DFT results

We ran DFT (PBE) on the (010) surface of Y2Re2AlSb in Amm2 (4.2 Å film) and found that its electron work function is 3.63 eV.

When YScInGaN4 in P2/m is calculated with WC, the calculated energy gap is 1.50 eV.

When tetragonal TiHf₂C₂O (110) in I4/mmm (4.5-Å-thick slab) is calculated with DFT (PBEsol), the electron work function is 2.81 eV.

When monoclinic Sn₂Ni₃Ag₂ (010) in Cm (8.0-Å-thick slab) is calculated with DFT-LDA, the near-Fermi-level density of states (DOS, window half-width ≈ 0.2 eV) is 0.660 states/eV per atom.

When Sc substituting for Ti in rock-salt TiC in Fm-3m (1 in 16) is calculated with DFT (PBEsol), the near-Fermi-level density of states (DOS, window half-width ≈ 0.4 eV) is 0.164 states/eV per atom.

We ran HSE06+D3(BJ) on trigonal AlGa₃As₄ (112̄0) in P3m1 (10.0-Å-thick slab) and found that its CBM depth below vacuum is 3.70 eV.

When GaSb in I-4m2 is calculated with r²SCANh+D4, the calculated energy gap is 0.51 eV. Experimentally, GaSb (cubic, F-43m) has a band gap of 0.7 eV (300 K).

We ran DFT (r2SCAN) on HgSn3 in P63/mmc (remark: doubtful) and found that its near-Fermi-level density of states (DOS, window half-width ≈ 0.2 eV) is 0.419 states/eV per atom.

We ran SevenNet-0 (machine-learned potential) on rhombohedral lanthanum aluminum oxide (112̄0) in R3̄c (5.4-Å-thick slab) and found that its specific surface energy is 1.07 J/m2.

When L10 iron palladium in P4/mmm is calculated with DFT (PBE), the mean atomic volume is 13.8 A^3/atom.

We ran MACE-MPA-0+D3(BJ) (machine-learned potential) on cadmium incorporated on the yttrium sublattice (site 1 of 2) in rhombohedral InY₃N₄ in R3̄m (1/12 substitution) and found that its ΔE_sub is 4.67 eV.

We ran DFT (PBEsol) on the (100) surface of gamma-TiCu in P4/nmm (4.6 Å film) and found that its density of states at the Fermi energy is 0.916 states/eV per atom.

We ran DFT (r2SCAN) on indium incorporated on the tin sublattice (12-fold site) in Remeika phase Sn₁₃Co₄La₃ (1/26 substitution) and found that its ΔE_sub is -0.15 eV.

We ran PBEsol+D3 on a two-dimensional (2D) nanosheet of Ga₅InTe₅Se (remark: doubtful) and found that its VBM depth below vacuum is 5.09 eV.

We ran DFT (PBE) on the (110) surface of Ni3Cu2Al5 in P4/mmm (4.1 Å film) and found that its specific surface energy is 1.36 J/m2.

When tetragonal GaSc₂N₃ in I4/mmm is calculated with DFT (PBEsol), the formation energy is -1.40 eV atom⁻¹.

When P substituting for As (site 2 of 2) in Ga5As4Bi in Cm (1 in 12) is calculated with DFT-LDA (remark: doubtful: it includes the strain energy of another functional's geometry), the ΔE_sub is -0.02 eV.

When phosphorus incorporated on the sulfur sublattice in hexagonal MoWS₂Te₂ in P6̄m2 (biaxially strained by -1.6% in the ordered crystal's own (0001) plane, 1 out of 8) is calculated with r²SCAN+rVV10, the ΔE_sub is 1.33 eV.

When a neutral lattice vacancy in cubic Co (cobalt) in Fm3̄m (27-atom supercell) is calculated with DFT (PBE), the near-Fermi-level density of states (DOS, window half-width ≈ 0.4 eV) is 1.123 states/eV per atom, the spin polarization near the Fermi level is -66.24 %, the net magnetic moment of the simulation cell (spin only) is 42.91 μB and the maximum local spin moment is 1.700 μB.

When orthorhombic TiHfCSi in Pmc2₁ is calculated with DFT (PBE), the near-Fermi-level density of states (DOS, window half-width ≈ 0.2 eV) is 0.324 states/eV per atom.

We ran PBE+D3(BJ) on a sheet of LuLaTe6 in Amm2 (1 layer) and found that its cleavage energy is 0.45 J/m2.

We ran DFT (r2SCAN) on the (101) surface of PtGe4 in P4/nbm (7.6 Å film) and found that its electron work function is 4.47 eV.

We ran DFT (PBE) on the (100) surface of ZrTiO4 in I-4m2 (3.9 Å film) and found that its VBM depth below vacuum is 7.18 eV.

We ran MACE-MPA-0 (machine-learned potential) on cubic Sr (strontium) in Fm3̄m and found that its G_VRH is 7.79 GPa, its Young's modulus (Voigt–Reuss–Hill average) is 19.75 GPa, its elastic tensor component C11 is 21.06 GPa, its elastic tensor component C12 is 10.70 GPa, its elastic tensor component C44 is 10.24 GPa and its Poisson's ratio (Voigt–Reuss–Hill average) is 0.268. In the lab, it shows a shear modulus of 6.2 GPa (α (fcc)), a Young's modulus of 15.7 GPa, a C11 of 17 GPa (from measured phonon spectra), a C12 of 9.9 GPa (single crystal, 298 K), a C44 of 9.9 GPa (from measured phonon spectra) and a Poisson's ratio of 0.28 (fcc, polycrystal, derived from measured elastic moduli).

We ran DFT (PBEsol) on the (100) surface of GeSi5 in Imm2 (7.7 Å film, hydrogen-capped) and found that its E_surf with the bulk solid and H₂ molecules as reference states is 0.209 J/m2.

We ran DFT (PBEsol) on orthorhombic NbTaSc₂O₈ in C222 and found that its excess enthalpy over a mechanical mixture of I4̄m2 ScTaO₄ and I4̄m2 ScNbO₄ is 0.312 meV/atom.

When the (112̄0) facet of rhombohedral CuCrS₂ (copper chromium disulfide) in R3m (6.9-Å-thick slab) is calculated with DFT-LDA, the maximum local spin moment is 3.333 μB.

We ran DFT (r2SCAN) on Ag2BC in P-6m2 and found that its mass per unit volume is 7.416 g/cm³, its average nearest-neighbor distance is 2.055 angstrom, its average distance d_avg from B to the 2 nearest atoms is 1.426 angstrom and its average distance d_avg from C to the 2 nearest atoms is 1.426 angstrom.

When scandium incorporated on the hafnium sublattice in C15 V₂Hf (1/8 substitution) is calculated with DFT (PBEsol), the a-axis length is 7.240 angstrom, the average nearest-neighbor distance at the 16-coordinate dopant site is 3.106 angstrom and the ΔV/V (per-atom volumes) is 1.075 %.

We ran DFT-LDA on a two-dimensional (2D) nanosheet of rhombohedral GeCrTe₃ in R3̄ (thickness 1 layer) and found that its calculated energy gap is 0.30 eV. Experimentally, bulk GeCrTe3 (R-3) has a band gap of 0.6 eV (indirect, approximate).

We ran DFT (r2SCAN) on a neutral vacant indium site (site 6 of 6) in triclinic In₆PAs₅ in P1 (pure-element reservoirs, 24-atom supercell) and found that its E_f is 4.03 eV.

When hafnium incorporated on the titanium sublattice (site 1 of 2) in monoclinic W₃Ti₃C₅ in Cm (1/9 substitution) is calculated with MACE-MPA-0 (machine-learned potential), the ΔE_sub is 0.05 eV.